Calculated properties

DFT-PBEsol run on CsAuMnTe2 in Cmme, spins 120° spiral finished: max. atomic spin moment m_s = 4.033 μB, energy relative to the solution from a ferromagnetic initial guess = -210.9 meV per Mn atom
PET-OMat-S (machine-learned potential) run on hcp Ta in P63/mmc finished: volume = 18.8 A^3/atom [expt.: Ta (P-421m): volume = 18.44 Å³/atom (295 K, diffraction)]